Simulation summary

## L12 FePt3 (Pm-3m, #221), -1.6% isotropic strain within the (001) plane
HSE06 results
remark: not the ground state
atomic volume: 14.5 A^3/atom
experimental value: unstrained FePt3 (Pm-3m): volume 14.42 Å³/atom (diffraction)

## tetragonal Mg2SeTe2Zn (I-4m2, #119)
LDA results
atomic volume: 28.7 A^3/atom